Crystal	Symmetry	Case	experiment	Functional	Remark	Result
hexagonal Sc6FeSe2	No. 189	-	-	mBEEF	-	volume per atom 19.7 Å^3/atom
Sr4Cr3O10	I4/mmm	+1.6% biaxial strain in the (001) plane	-	mBEEF	not the ground state	net spin moment 0.35 μB/atom
Ti2AlC MAX phase	No. 194	-3% uniaxial strain along [1-100]	-	DFT (PBEsol)	-	density of states within about 0.2 eV of the Fermi energy 0.359 states/eV per atom; strain-induced change in total energy 12.11 meV atom⁻¹; uniaxial stress (+ tensile, − compressive) -9.399 GPa
trigonal TaIrCuAl5	No. 156	-	-	r2SCAN meta-GGA	-	lattice constant a 4.175 Å; unit-cell edge length c 8.211 Å; mass density 7.658 g/cm^3; average nearest-neighbour interatomic distance 2.527 Å
orthorhombic Zr2TiRh3	No. 71	-	-	PET-OMat-S (machine-learned potential)	-	volume per atom 17.3 Å^3/atom
triclinic C10H14MgN4O8	No. 2	at 2 GPa	C10H14MgN4O8 (P-1) at ambient pressure: volume 9.69 Å³/atom (293 K, diffraction)	r2SCAN+rVV10	-	volume per atom 8.2 Å^3/atom
monoclinic SnSTe	No. 11	-	-	HSE03+SOC	-	calculated E_gap 0.00 eV
W2CoAg	Pmm2	at 4 GPa	-	HSE06 hybrid DFT	-	density of states within about 0.2 eV of the Fermi energy 0.492 states/eV per atom; average band velocity magnitude at EF 5.525 10⁵ m/s
trigonal PbMn2Cl6	No. 162	+2% uniaxial strain along [0001], other dimensions held	-	r2SCAN meta-GGA	-	largest single-site spin moment (m_max) 4.531 μ_B; strain-induced change in total energy 1.202 meV atom⁻¹; uniaxial stress (+ tensile, − compressive) 0.829 GPa
Cs2AlH4F	P4/mmm	-	-	RS-DDH	-	absorption edge at α = 10 μm⁻¹ 6.495 eV; reflectivity at 589 nm 5.248 %; refractive index at 589 nm 1.594; k at 589 nm 0.000; refractive index at 193 nm 1.882; k at 193 nm 0.141
monoclinic C4H9PO4S	No. 7	-	-	r2SCAN+D3(BJ)	-	formation energy from the elements -0.51 eV/atom
Sr10N4SeS3	P1	-	-	r2SCAN meta-GGA	-	calculated direct band gap 1.198 eV
vacancy-ordered double perovskite Cs2PtI6	-	+0.75% biaxial strain in the (111) plane	unstrained Cs2PtI6 (Fm-3m): volume 38.59 Å³/atom (diffraction)	r2SCAN meta-GGA	-	volume per atom 43.5 Å^3/atom
orthorhombic HfZr2TiO8	No. 21	+3% biaxial strain in the (010) plane, other dimensions held	-	GW (G0W0@r2SCAN)	-	calculated direct band gap 4.575 eV
Ta2InSe2S2	Cc	Cc order with 71% unlike pairs	-	DFT (PBEsol)	-	formation energy from the elements -0.91 eV/atom
tetragonal CrRh4	No. 87	-	-	DFT (PBEsol)	-	density of states within about 0.2 eV of the Fermi energy 1.113 states/eV per atom; DOS spin polarization near EF 11.30 %; largest single-site spin moment (m_max) 1.563 μ_B
tetragonal TiMnFe2Ir2Al2	No. 115	P-4m2 order with 67% unlike pairs	-	DFT (PBEsol)	-	volume per atom 12.7 Å^3/atom
orthorhombic CrAsSiO	No. 59	spins up-down-up-down	-	DFT-LDA	-	largest single-site spin moment (m_max) 2.778 μ_B; E − E(FM start) -133.5 meV per Cr atom
CuCd2GaS4	Pmn21	-	-	r2SCAN meta-GGA	-	effective mass of electrons 0.15 m0
Zn4SbP3Br4	Cm	-	-	rev-vdW-DF2	-	calculated E_gap 0.35 eV
rhombohedral Cr2Se3	R-3	-3% biaxial strain in the (0001) plane, other dimensions held	unstrained Cr2Se3 (R-3): ordered moment 2.6 μB (for Cr, 6.5 K, quoted from the magnetic structure study of Adachi et al.)	optB86b-vdW	-	density of states within about 0.2 eV of the Fermi energy 0.388 states/eV per atom; DOS spin polarization near EF 37.32 %; largest single-site spin moment (m_max) 2.875 μ_B
tetragonal AgCuZnGeTe4	No. 82	+2% biaxial strain in the (001) plane	-	SevenNet-0 (machine-learned potential)	-	strain-induced change in total energy 2.483 meV atom⁻¹; avg. in-plane stress (+ = tension) 0.654 GPa
monoclinic AmBr2	No. 14	-	-	r2SCAN meta-GGA	-	effective mass of electrons 0.29 m0
trigonal NbMo3Se7Te	No. 156	-1% biaxial strain in the (0001) plane	-	r2SCAN+D3(BJ)	-	lattice constant a 3.337 Å; unit-cell edge length c 26.17 Å; mass density 6.983 g/cm^3; average nearest-neighbour interatomic distance 2.554 Å; distance from tellurium to the closest atom in its first coordination shell 2.700 Å; longest Te–neighbour distance in the first coordination sphere 2.700 Å